DFT results

Within PBE, HfTiC2 in Pmmn (+0.75% biaxial strain in the (010) plane) is found to have a N(E) within ~0.2 eV of EF of 0.147 states/eV per atom, a strain-induced change in total energy of 1.906 meV per atom and a mean biaxial stress (tension positive) of 4.002 GPa. Cu1 F2 in Pbca, #61 (-0.5% [100] uniaxial strain) was studied in HSEsol, where its magnetization M equals 0.0 Bohr magnetons per atom. Al2 Cd1 O6 Zn2 in R3m, #160 was studied in r2SCAN (remark: doubtful: it includes the strain energy of another functional's geometry), where its E_form equals -2.2 eV atom⁻¹. Within vdW-DF-C09, Hf1 Mo1 O8 Zr2 in P-4m2, #115 (remark: doubtful: it includes the strain energy of another functional's geometry) is found to have an E_form of -3.3 eV atom⁻¹. Fe5 Ni3 Pt2 in P2/m, #10 (at 4 GPa) was studied in PBEsol, where its N(E) within ~0.2 eV of EF equals 0.653 states/eV per atom, its spin polarization around the Fermi energy equals -34.53 % and its maximum atom-resolved spin moment equals 2.637 μB. Within PBEsol, Ta2 W1 in I4/mmm, #139 is found to have an average volume per atom of 17 Å3/atom. Within PW91, ZnLu2S4 in Fd-3m (remark: doubtful: it includes the strain energy of another functional's geometry) is found to have an E_form of -1.7 eV atom⁻¹. Within PBE, Fe1 Ga1 S7 Tb3 in P6_3, #173 is found to have an average volume per atom of 21 Å3/atom. In experiments on it, the volume is 20.47 Å³/atom (173 K, diffraction). Within PET-MAD-S 1.6 (machine-learned potential), Hf2 Si8 Ti3 Zr3 in Pmm2, #25 (at 3 GPa) is found to have an average volume per atom of 16 Å3/atom. Mo2 N1 in I4_1/amd, #141 (+2.4% biaxial strain parallel to (001)) was studied in CHGNet 0.3.0 (machine-learned potential), where its average volume per atom equals 12 Å3/atom. As measured, unstrained Mo2 N1 (I41/amd) has a volume of 11.76 Å³/atom (diffraction). Within MACE-MPA-0+D3(BJ) (machine-learned potential), Al2 As3 In1 in C222, #21 (remark: without LO-TO splitting) is found to have a highest optical phonon frequency at Γ of 350 cm-1. Within PBE, Co1 Ni1 Pd1 Pt1 in Cmmm, #65 is found to have a longest Pd bond length in the first coordination shell of 2.806 Å.